Simulation summary

AgCuMgSiTe4 [Pc] by r2SCAN+rVV10 → ΔEf -0.3 eV per atom
strontium germanate [P-1, No. 2] by r2SCAN → cell volume per atom 15 Å³/atom [experiment: volume 15.06 Å³/atom (diffraction)]
Al2Mo3O12 [Pbcn] by r2SCAN → density 3.42 g cm⁻³, signed distance to the hull of all other phases (positive above) -28 meV per atom, E_coh 5.88 eV per atom
Hf7O13(CO3) [P21] by r2SCAN → compression modulus 128 GPa
Hf3Ni6Si8 [P4/mmm, No. 123] by r2SCAN → compression modulus 182 GPa
cubic spinel zinc thioaluminate, (100) surface plane, alternative termination by r2SCAN (remark: may be polar) → surface energy 0.9 J m-2
Ba2F4MoO3 [Cc, No. 9], (100) surface plane by r2SCAN → surface energy 0.5 J m-2
Zr31N32 [Pm-3m] by r2SCAN → magnetic moment per atom 0.0 μB per atom
Au4Sn4Zr3 [I-42m, No. 121], temperature: 300 by r2SCAN → lattice contribution to the c-axis thermal conductivity at 300 K from Boltzmann transport theory at the r2SCAN level 6.16 W/m-K
MoTe2O7 [P-1], interstitial Co by r2SCAN+rVV10, against HSE06's band edges → deepest defect level measured from the nearest band edge 1.88 eV, donor level below the CBM 0.65 eV, acceptor energy level EA measured from the top of the valence band 3.37 eV
Al17P18H3 [Cm] by the study of doping limits (r2SCAN, against HSE06's band edges) → depth of the n-type pinning level below the bottom of the conduction band 0.33 eV, p-type doping limit relative to the valence band maximum 1.34 eV, doping limit (lesser of n-type and p-type) 0.33 eV
In2Se3 [R3m] by HSE06 with spin-orbit coupling → calculated band gap 1.3 eV [experiment: band gap 1.25 eV (alpha (3R), rhombohedral layered, 300 K, scanning tunnelling spectroscopy)]
As4O31Pr8SeV4 [P1, No. 1] by r2SCAN (remark: 4f levels left out) → calculated band gap 2.6 eV
ordered CuI0.5Br1.5 [Imm2, No. 44], (013) surface plane by r2SCAN → surface energy 0.1 J m-2
B6O12Tc [P-1, No. 2] by HSE06 → calculated band gap 1.6 eV
Ni16Sb2Sn14Zr15 [Fmm2, No. 42] by r2SCAN → compression modulus 126 GPa
LaTaO4 [I41/a] by r2SCAN → self-trapping energy EST for electrons 0.72 eV, energy of the self-trapped electron level below the conduction band edge 1.78 eV, Ta-centered electron polaron level depth 1.78 eV
Ga3Li3N4 [R3m, No. 160], (01-12) surface plane by r2SCAN (remark: may be polar) → surface energy 1.2 J m-2
BiO7SbSm2 [C2221, No. 20] by r2SCAN (remark: 4f levels left out) → calculated band gap 3.0 eV
Al2Co3FeTa2 [Pn-3m, No. 224], (110) surface plane by r2SCAN → surface energy 2.7 J m-2
silver metasilicate [P212121, No. 19], (010) surface plane by r2SCAN → surface energy 0.8 J m-2
F20MgMo3 [P-3, No. 147], (0001) surface plane by HSE06, as a correction to r2SCAN+U+rVV10 → HSE06 ionization potential 11.79 eV, electron affinity χ of the lowest-energy surface calculated with HSE06 6.34 eV
AlCu3O6Sc2 [R-3c, No. 167] by r2SCAN → highest hole effective mass in any crystal direction 6.74 m_e, vertical energy spacing from the valence band edge to the next band below 0.00 eV, smallest separation ΔE_min to the next band for near-edge hole states 0.00 eV, energy separation between the VBM and the opposite-spin valence band edge 0.00 eV
CuInS4Si [I-4, No. 82] by r2SCAN+rVV10 → modulus of elasticity in shear 28 GPa, Young's modulus (Y) 72 GPa
KNaNb2O6 [P4mm] by HSE06 → calculated band gap 3.0 eV
indium monoselenide [Pnnm, No. 58] by the study of doping limits (r2SCAN+rVV10, against HSE06's band edges) → p-type doping limit relative to the valence band maximum -0.15 eV, depth of the n-type pinning level below the bottom of the conduction band -0.53 eV
Sr7CuIr16O48 [P31m], (10-11) surface by r2SCAN (remark: may be polar) → surface energy 0.8 J m-2
BaLa2O5Zn [I4/mcm, No. 140] by HSE06 → ΔEf -2.9 eV per atom
AlHf2MgN4 [P4/mmm, No. 123] by r2SCAN → calculated band gap 0.0 eV
ordered In0.5Al0.5P [Cm, No. 8] by r2SCAN → cell volume per atom 23 Å³/atom
Ba2Ac2GeSe2S [Pmma] by r2SCAN+rVV10 → compression modulus 50 GPa
L12 NbRu3 by r2SCAN → density 11.33 g cm⁻³, signed distance to the hull of all other phases (positive above) 46 meV per atom, E_coh 6.48 eV per atom, total DOS at the Fermi energy 1.03 per eV per atom